Computed values

## Ba12PtAu6 (space group Im-3)
r2SCAN meta-GGA results
volume: 39.7 Å³/atom

## orthorhombic V2MgO5 (space group Cmcm)
r2SCAN+rVV10 results
volume: 12.5 Å³/atom

## orthorhombic CdLa3O (space group Imma)
r2SCAN+rVV10 results
volume: 25.9 Å³/atom

## cubic Zn3MgTe4 (space group P-43m)
HSE06 hybrid DFT results
calculated least direct gap: 2.37 eV
calculated band gap with spin-orbit coupling: 2.07 eV
experiment: Zn3MgTe4 (alloy, F-43m): band gap 2.4 eV (UV-vis-NIR transmittance)